{"compound": "NbWTe4", "system": "nanosheet", "method": "r2SCAN meta-GGA", "electronic density of states near the Fermi level (within about 0.2 eV) [states/eV per atom]": 0.572}
{"compound": "MgZn3O4", "space_group": "P3m1, No. 156", "system": "-3.6% (0001) biaxial strain", "measured": "MgZn3O4 (alloy, P63mc): band gap 3.83 eV (film, optical absorption)", "method": "DFT (PBEsol)", "calculated bandgap energy [eV]": 1.06}
{"compound": "Mg6SeSTe4", "space_group": "P3, No. 143", "method": "SevenNet-l3i5 (machine-learned potential)", "isotropic shear modulus μ (Hill approximation) [GPa]": 14.09, "polycrystalline Young's modulus (Hill) [GPa]": 37.30, "elastic constant C11 [GPa]": 55.93, "elastic constant C12 [GPa]": 28.67, "elastic constant C13 [GPa]": 22.97, "elastic constant C33 [GPa]": 56.58}
{"compound": "In2GaAlSb4", "space_group": "Pmm2", "method": "DFT-LDA", "bulk elastic modulus [GPa]": 51}